DFT results

The (100) surface of Ti2Pt2AlAs in Pmn21 (7.7 Å film) was studied in DFT (PBEsol), where its work function equals 4.36 eV.
A nanosheet of alpha-AgF$_{2}$ (1 layer) was studied in PBE+D3(BJ), where its formation energy equals -0.95 eV per atom.
Within DFT (PBEsol), Ga substituting for Si (site 2 of 2) in SnSi2Ge3 in P3m1 (1 in 8) is found to have a density of states within about 0.4 eV of the Fermi level of 0.118 states/eV per atom.
Within DFT (PBE), a neutral S vacancy in a sheet of GaS (36-atom cell) is found to have an ionization energy of 5.76 eV.
The (11$\bar{2}$0) surface plane of MgCd$_{2}$O$_{3}$ (magnesium cadmium oxide) in P3m1 (3.4 Å film) was studied in DFT (PBEsol), where its surface energy equals 0.77 J/m².
Cl$_\text{O}$ (site 2 of 2) in Mg$_{2}$SiO$_{4}$ in P$\bar{3}$m1 (1 in 24) was studied in DFT (PBEsol), where its lattice constant a equals 6.031 Å, its lattice constant c equals 4.819 Å, its mean distance from the doped site to its nearest neighbour equals 2.345 Å and its change in volume per atom equals 3.485 %.
A neutral Ti-on-Ta antisite in TiTaSiGe in Pmm2 (32-atom cell, from the pure elements) was studied in PET-OMat-S (machine-learned potential), where its formation energy equals -0.66 eV.
A nanosheet of 1T-PtSSe (2 layers) was studied in PBE+D3(BJ), where its cleavage energy equals 0.71 J/m².
The (11$\bar{2}$0) surface plane of CuCrAsBr in R3m (7.4 Å film) was studied in DFT (PBE), where its electron affinity equals 4.44 eV.
A (001) film of Fe2NiO3 (about 13 Å thick) was studied in DFT (PBE), where its lattice constant a equals 2.981 Å, its mean distance to the nearest neighbour equals 2.084 Å and its height between the outermost atoms equals 11.13 Å.
cubic BaSnO3 in Pm-3m was studied in DFT (PBEsol), where its bulk modulus equals 152 GPa. In experiments on it, the bulk modulus is 145.8 GPa (polycrystal, 95% dense, ultrasonic pulse-echo).
The (010) surface plane of InGaN$_{2}$ (indium gallium nitride) in Cm (8.4 Å film) was studied in r2SCAN+D3(BJ)-ATM (remark: doubtful: it includes the strain energy of another functional's geometry), where its surface energy equals 1.74 J/m².